| crystal | symmetry | system | method | V/N [Å^3/atom] | lab value |
|---|---|---|---|---|---|
| BaCuCrF6 | No. 5 | - | SevenNet-0 (machine-learned potential) | 16.4 | - |
| Ge2N2O | No. 36 | uniaxial strain ε = -1% along [010] | DFT (PBEsol) | 13.7 | unstrained Ge2N2O (Cmc21): volume 13.68 Å³/atom (diffraction) |
| Nb | No. 227 | - | AM05 | 18.3 | Nb (Im-3m): volume 17.98 Å³/atom (diffraction) |
| RbTlCu4Cl4I2 | Pm | - | HSE06 hybrid DFT | 28.3 | - |